DFT results

Crystal  Symmetry  System  Theory  Remark  Result  measured
δ-AlO(OH)  Pmn2₁, #31  -  rVV10  -  calculated band gap 5.4 eV  -
scheelite-type NaIO₄  -  -  r2SCAN+D3  of the electrons alone, at long wavelengths  refractive index 1.74; birefringence Δn 0.0495  refractive index = 1.705 (powder, at 589 nm, in the basal plane, grain immersion in white light)
Heusler Cu₂MnIn  -  -  revPBE+D3  -  mean atomic volume 14 A^3/atom  volume = 15.02 Å³/atom (diffraction)
In(OH)3  R-3  -  HSE06 hybrid DFT  -  enthalpy of formation -1.3 eV/atom  In(OH)3 (Im-3): formation enthalpy = -895 kJ/mol, or -1.33 eV/atom (298 K)
B2 TmAu  -  -  DFT-LDA  -  lattice parameter a 3.455 Å  a = 3.52 Å (diffraction)
β-Ag₈SnSe₆  -  -  r2SCAN meta-GGA  it relaxed far from the starting structure  lattice parameter a 8.061 Å; unit cell dimension b 7.837 Å; cell parameter along the c axis 11.009 Å  a = 11.07 Å (β', 298 K, on the paper's own axes)
C15 ZrCo₂  Fd3̄m, #227  -  PBE+D3  -  enthalpy of formation -0.4 eV/atom  formation enthalpy = -107 kJ/mol (298 K, direct synthesis calorimetry)
GaNb₄S₈  F4̄3m, #216  -  HSE06 hybrid DFT  -  lattice parameter a 9.991 Å  a = 10.02 Å (X-ray diffraction)
rocksalt CrN  Fm3̄m, #225  geometry optimized with r2SCAN  PBEsol+DMFT at 600 K, paramagnetic  -  calculated band gap 0.3 eV  -
K₄Nb₆O₁₇  Pna2₁, #33  -  RPBE  the highest of several in any direction  wavenumber of the LO mode at the zone centre 882 1/cm  -
1T-ZrSe₂  P3̄m1, #164  -  B3LYP  it relaxed far from the starting structure  calculated direct band gap 2.26 eV  smallest direct gap = 1.61 eV
Gd(NO₃)(OH)₂  P2₁, #4  -  B3LYP  -  m_spin(Gd) 6.89 μB  -
CuSO₄  Pnma, #62  -  r2SCAN+D3  -  enthalpy of formation -1.2 eV/atom  formation enthalpy = -184.36 kcal/mol (chalcocyanite)
ilmenite CoTiO₃  -  -  BLYP  in its own antiferromagnetic order  net spin moment 0.0 μ_B/atom  -
Ba3Zr2S7  P42/mnm  -  revPBE+D3  -  lattice parameter a 7.060 Å; cell parameter along the c axis 25.124 Å  a = 7.071, c = 25.418 Å (n=2 Ruddlesden-Popper, tetragonal, single crystal, 100 K, single-crystal X-ray diffraction)
PrLuSe₃  Cmcm, #63  -  HSEsol  -  lattice parameter a 4.002 Å; unit cell dimension b 12.976 Å; cell parameter along the c axis 9.857 Å  a = 4.005, b = 12.996, c = 9.865 Å (193 K, diffraction, on the paper's own axes)
NaCl-type LaSe  -  -  DFT (PBEsol)  -  mean atomic volume 27 A^3/atom  volume = 27.82 Å³/atom (diffraction)
Co3Sn2S2  R-3m  -  r2SCAN, corrected for spin-orbit coupling  -  enthalpy of formation -0.3 eV/atom  -
Ce₃Pd₃Bi₄  I4̄3d, #220  -  PBE+D3  -  m_spin(Ce) 0.00 μB  -
c-Zr3N4  I-43d  -  r2SCANh  -  enthalpy of formation -1.8 eV/atom  -
C15 NbCo₂  Fd3̄m, #227  -  AM05  -  mean atomic volume 12 A^3/atom  volume = 12.95 Å³/atom (diffraction)
CaSnSiO5  C2/c  -  r2SCAN+D3  -  ε_∞ 3.21  -
LaPO4  P21/c  on the r2SCAN structure  PBE0  -  calculated direct band gap 8.38 eV  band gap = 8.7 eV
CaCu5-type LaNi₅  P6/mmm, #191  -  optB86b-vdW  -  compression modulus 146 GPa  bulk modulus = 137.4 GPa (ultrasound)
monoclinic WO2  P21/c  -  B3LYP  -  enthalpy of formation -2.1 eV/atom  formation enthalpy = -570 kJ/mol (298 K)
α-AlH₃  -  -  vdW-DF2  -  enthalpy of formation -0.2 eV/atom  formation enthalpy = -2.75 kcal/mol (hexagonal, 298 K)
alpha-SrSiO₃  C2/c, #15  -  r2SCANh  -  calculated band gap 6.2 eV  -
Cs  Fm3̄m, #225  -  HSEsol  -  mean atomic volume 115 A^3/atom  Cs (Im-3m): volume = 111.66 Å³/atom (78 K, diffraction)
Pb₂V₂O₅(SeO₃)₂  P1̄, #2  -  optB88-vdW  -  enthalpy of formation -1.7 eV/atom  -
UAs2  P4/nmm  -  PBE0  -  enthalpy of formation -1.1 eV/atom  formation enthalpy = -252 kJ/mol (298 K)
Bi₂Ge₃O₉  P6₃/m, #176  -  r2SCAN meta-GGA  -  lattice parameter a 7.006 Å; cell parameter along the c axis 9.928 Å  a = 7.006, c = 9.786 Å (diffraction)
yttrium aluminum garnet (Y₃Al₅O₁₂)  -  -  PBE+D3  -  compression modulus 177 GPa  bulk modulus = 187 GPa (garnet)